[r²SCAN+rVV10] KCu2S2 [I4/mmm]: D_calc = 4.09 g/cc, energy above the convex hull of competing phases = -22 meV per atom, cohesive energy E_c = 3.77 eV per atom, total DOS at the Fermi energy = 0.58 per eV per atom
[HSE06] NaSbO2 [C2/c]: net magnetization = 0.00 μB/atom
[r²SCAN] α-PdSn2: atomic volume = 21.8 A^3/atom [experiment: volume 21.37 Å³/atom (diffraction)]
[HSE06] Cs2LiYF6 [Fm-3m]: theoretical direct gap E_g^dir = 9.52 eV, D_calc = 4.52 g/cc, energy above the convex hull of competing phases = 46 meV per atom